N12 gives InGa5As3Sb3 in P3m1 a lowest Γ-point phonon frequency excluding acoustic modes (imaginary reported as negative) of 33.34 1/cm. HSE06 gives CoNiCu in P4mm a density of states within about 0.2 eV of the Fermi energy of 0.282 states/eV per atom, a spin polarization P close to the Fermi level of -28.90 % and a maximum site-projected spin moment of 2.230 μB. r²SCAN gives Cs2SrCdCl6 in Fm-3m (remark: without LO-TO splitting) a highest phonon wavenumber at q = 0 (without LO–TO splitting) of 283 1/cm. LDA gives In4P2AsSb in P-42m a V/N of 27.3 Å^3/atom. r²SCAN gives BaCuSn in P63/mmc a second-order elastic constant C33 of 64.91 GPa, a second-order elastic constant C44 of 21.00 GPa, a Poisson's ratio νH in the Hill approximation of 0.324, a polycrystalline longitudinal sound velocity of 3.377 km/s, a transverse elastic wave velocity in the polycrystal of 1.725 km/s and a Debye temperature derived from elastic moduli of 184.8 K. LDA predicts that Ti2Pb in P63/mmc has a lowest Γ-point phonon frequency excluding acoustic modes (imaginary reported as negative) of 48.13 1/cm. LDA gives MgHg4SeTe4 in Imm2 (remark: doubtful: it includes the strain energy of another functional's geometry) an enthalpy of formation of -0.28 eV per atom. r2SCAN-L gives LaZnSn2 in P4/nmm (same cell size and shape as YZnSn2) a density of states within about 0.2 eV of the Fermi energy of 0.379 states/eV per atom. MACE-MPA-0 (machine-learned potential) gives Nb4TaC2N3 in P-6m2 an enthalpy of formation of -0.69 eV per atom. HSE06 gives PbN3Cl in P21/m (+1.6% uniaxial deformation along [001]) a theoretical Eg (direct) of 3.849 eV. MACE-MPA-0 (machine-learned potential) predicts that CaMnRhP2 in I-4m2 (+0.5% uniaxial deformation along [100]) (remark: without LO-TO splitting) has a highest phonon wavenumber at q = 0 (without LO–TO splitting) of 320 1/cm. HSE06 gives LaSnN in P4/nmm a lowest Γ-point phonon frequency excluding acoustic modes (imaginary reported as negative) of 20.19 1/cm. HSE06+BSE predicts that AgAlSiSe4 in I-4 (-1% uniaxial deformation along [001]) has a n_BSE(589 nm) of 2.834. PBEsol gives Mg2LaHgP3 in P63/mmc (+2.4% uniaxial deformation along [11-20]) a cell parameter a of 4.243 angstrom, a lattice parameter c of 20.98 angstrom, a volumetric mass density of 4.804 g/cm3, an average nearest-neighbor distance ⟨dNN⟩ of 2.608 angstrom, a shortest La nearest-neighbour distance of 2.958 angstrom and a longest La–X distance (X = first-shell neighbor) of 2.996 angstrom. rev-vdW-DF2 predicts that InBiO2 in P63/mmc has a V/N of 17.1 Å^3/atom. PBEsol predicts that AgLa in Pm-3m has a second-order elastic constant C44 of 23.79 GPa, a Poisson's ratio νH in the Hill approximation of 0.383, a polycrystalline longitudinal sound velocity of 3.144 km/s, a transverse elastic wave velocity in the polycrystal of 1.369 km/s and a Debye temperature derived from elastic moduli of 154.6 K. When AgLa (Pm-3m) is measured, the C44 is 20.9 GPa (270 K, elastic constant measurement) and the Debye temperature is 125 K (cubic, calorimetric). LDA gives MoNi2Ga in P4/mmm (same cell size and shape as MoNi2Al) a density of states within about 0.2 eV of the Fermi energy of 0.829 states/eV per atom. PBEsol gives CdZnSSe in R3m (-3% uniaxial deformation along [0001]) a total energy per atom referenced to zero strain of 5.954 meV/atom and a uniaxial stress σ (positive in tension) of -2.542 GPa. LDA gives Sr4CoCuAg2N2 in I4/mmm a magnetization M of 0.07 μ_B/atom. r2SCAN+D3(BJ) predicts that AcAgOSe in P4/nmm (+1.5% equibiaxial strain in (110)) has an εs of 19.5. r²SCAN gives Mo2Ir in I4/mmm a V/N of 15.2 Å^3/atom. PBEsol predicts that NbSi2C3 in I-4m2 (remark: without LO-TO splitting) has a highest phonon wavenumber at q = 0 (without LO–TO splitting) of 778 1/cm. HISS+SOC gives BeCd4S5 in I-4 (external pressure of 0.5 GPa) a theoretical Eg of 3.07 eV. PBEsol gives Nb2TiMo3 in Cmm2 an intrinsic resistivity at 300 K of 21.7 micro-ohm cm.